tetragonal NbInO2F(102) (space group P4/mmm, no. 123) by r2SCAN -> surface energy per unit area 0.2 J m-2
orthorhombic Pd3MgB (space group Pnma, no. 62) by r2SCAN -> net magnetization 0.0 μB per atom
tetragonal Mg2SeS (space group P-4m2, no. 115), temperature: 300 by Boltzmann equation in the hybrid HSE06 -> orientationally averaged κph at T = 300 K from the BTE with HSE06 force constants 20.26 W/(m K), HSE06 lattice thermal conductivity along the least conductive direction at 300 K 17.4 W/(m K), ratio of maximum to minimum directional lattice thermal conductivity at 300 K from the Boltzmann transport equation with HSE06 1.25, average phonon linewidth as a percentage of frequency at 300 K from a BTE calculation at the HSE06 level 0.72 %, off-diagonal fraction κOD/κL at 300 K from phonon Boltzmann transport at the HSE06 level 0.40 %
ZnGa2GeN4 (space group I-4), temperature: 300 by Boltzmann equation in r²SCAN -> r2SCAN BTE lattice thermal conductivity at 300 K, averaged over x, y and z 87.19 W/(m K), r2SCAN phonon thermal conductivity κph in the direction of poorest heat conduction at 300 K 86.0 W/(m K), κL,max/κL,min at 300 K (r2SCAN, BTE) 1.03, mean fractional phonon linewidth at T = 300 K from r²SCAN Boltzmann transport calculations 0.32 %, Wigner coherence term as a fraction of the total lattice thermal conductivity at 300 K (r2SCAN, Boltzmann transport) 0.14 %
rhombohedral MgFeGeP3O12 (space group R3c, no. 161), temperature: 300 by HSE06 (remark: without scattering by spins) -> highest principal lattice thermal conductivity at 300 K from the Peierls–Boltzmann equation with the HSE06 hybrid functional 3.59 W/(m K), κL,avg (300 K, isotopically pure, BTE, HSE06) 3.48 W/(m K), lattice thermal conductivity along the a axis at 300 K from the Boltzmann transport equation with HSE06 3.59 W/(m K), b-axis lattice thermal conductivity at 300 K (HSE06, phonon BTE) 3.59 W/(m K), κL,c (300 K, BTE, HSE06) 3.26 W/(m K)
trigonal Al7Re4Ge (space group P3_212, no. 153) by r2SCAN -> formation energy from the elements -0.3 eV atom⁻¹
hexagonal Tc2MoC2(10-15) (space group P6_3/mmc, no. 194) by r2SCAN -> surface energy per unit area 3.4 J m-2
CsAu4Ga4 (space group I4/m) by r²SCAN, from the Fermi surface -> average plasma frequency ωp 3.54 eV
orthorhombic SnAu3 (space group Pmmn, no. 59) by r²SCAN+rVV10, from the Fermi surface -> average plasma frequency ωp 6.37 eV
LiNbO3-type TiZnO3 (space group R3c, no. 161) by HSE06 -> formation energy from the elements -2.5 eV atom⁻¹; vs experiment: TiZnO3 (R-3): formation enthalpy = -2.681 eV/atom (298 K)
ZnAs2 (space group P41212) by r²SCAN+rVV10 -> average volume per atom 23 Å^3/atom; vs experiment: ZnAs2 (P21/c): volume = 23.29 Å³/atom (diffraction)
B2O3 (space group Pbcn), (110) surface by r2SCAN -> surface energy per unit area 0.6 J m-2; vs experiment: B2O3 (phase not stated): mean surface energy = 0.096 J/m² (solid)
rhombohedral MgCaTe2 (space group R-3m, no. 166) by r²SCAN+rVV10 -> bulk elastic modulus 46 GPa
hexagonal Li3Se4 (space group P-6m2, no. 187) by r²SCAN+D4 -> net magnetization 0.0 μB per atom
rhombohedral AuSiAs (space group R3m, no. 160) by HSE06+D3 (remark: without LO-TO splitting) -> ω_max(Γ) 503 1/cm
orthorhombic TiHfTl4O6 (space group Amm2, no. 38) by r²SCAN with independent particles and HSE06's gap, at 589 nm -> optical birefringence at λ = 589 nm (provided ħω is below the direct bandgap) 0.063, refractive index at 589 nm (for photon energies below the direct gap) 2.22